DFT results

crystal; symmetry; system; method; volume [Å³ per atom]; measured
cubic AlAgPtNi; F4̄3m; -; PBEsol; 14.0; -
tetragonal GeTiO₄; P4̄m2; -; PBEsol; 9.7; -
YSc6InN8; Pmm2; -; MACE-MPA-0 (machine-learned potential); 12.1; -
rhombohedral HfTiCN; R3̄m; under uniaxial strain of -2% in the [112̄0] direction; PET-OMAD-S (machine-learned potential); 10.6; -
cubic Ga₄CdZnO₈; F4̄3m; P = 2.5 GPa; GFN1-xTB (tight binding); 11.6; -
orthorhombic Ni₃Pd₃FeMn; Pmmm; P = 4.5 GPa; PBEsol; 12.3; -
orthorhombic NiPt₂Fe; Cmmm; -; CHGNet 0.3.0 (machine-learned potential); 13.5; -
InGa3Al2As6; Cm; -; PBEsol; 23.6; -
hexagonal BiMg₃PAs₂; P6̄m2; -; MACE-MPA-0 (machine-learned potential); 29.8; -
CoNiSi4; P4/mmm; -; MACE-MPA-0 (machine-learned potential); 13.1; -
trigonal CSi₅; P3m1; -; r2SCAN; 16.7; -
tetragonal Al₂Au₂Th; P4/nmm; -; PBEsol; 19.8; -
orthorhombic CdAs₂; Pna2₁; -; PBE; 28.5; -
diamond-cubic Ge; Fd3̄m; -; PBE; 23.9; volume 22.63 Å³/atom (298 K, diffraction)
trigonal ordered Mg₀.₅Cd₀.₅Se; P3m1; -; PET-MAD-S 1.6 (machine-learned potential); 27.5; -
rutile SnO₂; -; -; PW91; 12.6; volume 11.91 Å³/atom (diffraction)